A sheet of RuCrCl6 was studied in PBE, where its work function equals 5.81 eV.
Within PET-MAD-S 1.6 (machine-learned potential), ordered Sn0.5Ge0.25Si0.25 in P-4m2 (under an applied pressure of 6 GPa) is found to have a volume of 25.7 Å³ per atom.
ZrSnSe3Te in P3m1 was studied in LDA, where its density of states within about 0.2 eV of the Fermi level equals 0.159 states/eV per atom.
CoNiGeSi in Pm (uniaxial [100] strain of -0.8%) was studied in RPBE, where its volume equals 13.1 Å³ per atom.
ordered BaZr0.5Ti0.5S3 in P-3m1 was studied in PBEsol, where its lattice constant a equals 6.719 Å, its lattice constant c equals 5.974 Å, its density equals 4.309 g/cm³, its mean distance to the nearest neighbour equals 2.628 Å, its shortest distance from S to its first shell of neighbours equals 2.434 Å and its longest distance from S to its first shell of neighbours equals 2.522 Å.
Within LDA, nickel diarsenide in Fm-3m (uniaxial [110] strain of +1.5%) is found to have a density of states within about 0.2 eV of the Fermi level of 0.304 states/eV per atom and a mean Fermi velocity of 5.523 10⁵ m/s.
Within EAM (force field), TiCoNi2Al2 in P3m1 (biaxial ε∥ = +2%, (0001) plane) is found to have a volume of 14.1 Å³ per atom.
Within r2SCAN, ordered W0.25Mo0.75Si2 in C2/m (biaxial ε∥ = +0.8%, (001) plane) is found to have a volume of 13.6 Å³ per atom.
AuSbPCl in P3m1 (on the lattice of AuSbAsCl) was studied in PBE+D3(BJ) (remark: doubtful), where its density of states within about 0.2 eV of the Fermi level equals 0.389 states/eV per atom.
Within PET-OMat-S (machine-learned potential), Sr3TiMoO7 in I4mm (uniaxial [100] strain of -1.6%) is found to have a volume of 13.7 Å³ per atom.
Within PBE+D3, CdIn2SnO6 in P-6m2 (remark: doubtful: it includes the strain energy of another functional's geometry) is found to have a formation energy of -1.35 eV per atom.
A-site-ordered perovskite BaLaCo2O6 in P4/mmm was studied in PBEsol, where its density of states within about 0.2 eV of the Fermi level equals 0.841 states/eV per atom, its spin polarisation near the Fermi level equals -76.13 % and its largest spin moment on one atom equals 1.761 μB.
LaB2O4Cl in P-1 (at 4 GPa) was studied in r2SCAN, where its calculated band gap equals 5.56 eV.
As2PBr in P3m1 was studied in PBE+D3(BJ), where its formation energy equals -0.04 eV per atom.
Within LDA, Sr2NbRuO6 in I4/m is found to have a magnetic moment of 0.00 μB per atom.
Pb2P2S7 in C2 (uniaxial [001] strain of +1%) was studied in PET-OMat-S (machine-learned potential) (remark: doubtful: it relaxed to a cell whose proportions differ from the given one's by over 8%), where its volume equals 27.6 Å³ per atom.
Within B3LYP, ScNbO4 in P-4m2 is found to have a calculated band gap of 3.56 eV. In experiments on ScNbO4 (monoclinic wolframite-type, P2/c), the band gap is 4.8 eV (powder, UV-vis diffuse reflectance).
Within PBEsol, cubic boron phosphide (biaxial ε∥ = +2.4%, (110) plane) is found to have a volume of 12.0 Å³ per atom. Measurements on unstrained BP (F-43m) find a volume of 11.68 Å³/atom (diffraction).
Within PBEsol, a sheet of ordered Mg0.5Cd0.5Cl2 is found to have an electron affinity of 3.65 eV.
MgNiO2 in P-3m1 was studied in PBEsol+U (remark: doubtful), where its electron effective mass equals 2.86 electron masses.
Si2P2O in Cmc21 was studied in PBE, where its hole mass (harmonic mean over directions) equals 0.715 m_e.
ordered Sn0.0625Ge0.0625Si0.875 in P-4m2 was studied in PBEsol, where its volume equals 21.0 Å³ per atom.
lanthana in P6/mmm (biaxial ε∥ = +2%, (0001) plane) was studied in PBEsol, where its strain normal to the (0001) plane equals -0.758 %.
ordered AlSb0.75P0.25 in Amm2 (Imm2-type ordering) was studied in PBEsol, where its formation energy equals -0.17 eV per atom.
TaW2O8 in Amm2 (+1.6% uniaxial strain along [010]) was studied in PBEsol, where its mean transverse strain equals -0.292 %.
ilmenite-type ZnGeO3 in R-3 (at 1.5 GPa) was studied in PBEsol, where its lattice constant a equals 4.973 Å, its lattice constant c equals 13.78 Å, its density equals 6.280 g/cm³, its mean distance to the nearest neighbour equals 1.899 Å, its shortest distance from Ge to its first shell of neighbours equals 1.877 Å and its longest distance from Ge to its first shell of neighbours equals 1.939 Å. Experimentally, ZnGeO3 (ilmenite type, high-pressure phase, R-3) has a = 4.957, c = 13.86 Å.
tin diselenide in P42/mnm was studied in PBEsol, where its volume equals 27.4 Å³ per atom. In the lab, SnSe2 (P-3m1) shows a volume of 25.74 Å³/atom (diffraction).
Within PBE, BaSrRu2O6 in P4/mmm (-3% biaxial strain in the (001) plane) is found to have a lattice constant a of 3.890 Å, a lattice constant c of 8.246 Å, a density of 6.960 g/cm³, a mean distance to the nearest neighbour of 2.130 Å, a shortest distance from Sr to its first shell of neighbours of 2.751 Å and a longest distance from Sr to its first shell of neighbours of 2.782 Å.
Within MACE-MPA-0 (machine-learned potential), ScBAs2 in P3m1 (remark: doubtful: it relaxed to a cell whose proportions differ from the given one's by over 8%) is found to have a formation energy of -0.12 eV per atom.
Within PBE+U, Gd3WB7 in Cmcm is found to have a largest spin moment on one atom of 6.940 μB.
Sn3CdO4 in Cm (lattice fixed to that of Sn3GeO4) was studied in rev-vdW-DF2, where its electron effective mass equals 0.47 electron masses.
WVS3Te in Pmn21 was studied in PBE+D3(BJ) (remark: doubtful), where its density of states within about 0.4 eV of the Fermi level equals 0.487 states/eV per atom.